Calculated properties

TaTiZnSi in Fmmm was studied in GGA-PBEsol, where its volume equals 14.8 Å³/atom.
La3YGe2I4 in Pm was studied in PBE+D3(BJ), where its volume equals 35.3 Å³/atom.
RhNiAl2 in P4/mmm was studied in r²SCAN, where its volume equals 12.5 Å³/atom.
Within EAM (force field), Cu2 Mo1 Ti1 in No. 31 is found to have a volume of 14.6 Å³/atom.
zinc-blende CdSe in No. 216 was studied in GGA-PBEsol, where its volume equals 28.2 Å³/atom. Measurements on CdSe (P63mc) find a volume of 28.05 Å³/atom (diffraction).
Cd1 Hg1 Te3 Zn1 in No. 44 was studied in GGA-PBE, where its volume equals 34.1 Å³/atom.
ordered Si<sub>0.75</sub>Ge<sub>0.25</sub> in No. 115 was studied in PET-OMat-S (machine-learned potential), where its volume equals 21.1 Å³/atom.
Within SevenNet-0 (machine-learned potential), Ba1 Ca1 Hf2 O6 in No. 38 is found to have a volume of 14.3 Å³/atom.
Within GGA-PBE, In2 N1 P1 Sr4 in No. 38 is found to have a volume of 30.5 Å³/atom.
ordered W<sub>0.875</sub>Mo<sub>0.125</sub> in No. 115 was studied in GFN1-xTB (tight binding), where its volume equals 17.8 Å³/atom.
Hf1 S2 Se2 Sn1 in No. 6 was studied in PBE+D3(BJ), where its volume equals 23.9 Å³/atom.
Pb8 S1 Se3 Te4 in No. 166 was studied in MACE-MPA-0 (machine-learned potential), where its volume equals 32.4 Å³/atom.
In1 O3 Sc1 in No. 12 was studied in PET-OMat-S (machine-learned potential), where its volume equals 13.1 Å³/atom.
Within GGA-PBEsol, In2Ga2As3Sb in Pm is found to have a volume of 26.8 Å³/atom.
Cs1 F6 K1 Si1 in No. 216 was studied in LDA, where its volume equals 15.8 Å³/atom.
In3GaSb3P in Pm was studied in GGA-PBEsol, where its volume equals 30.7 Å³/atom.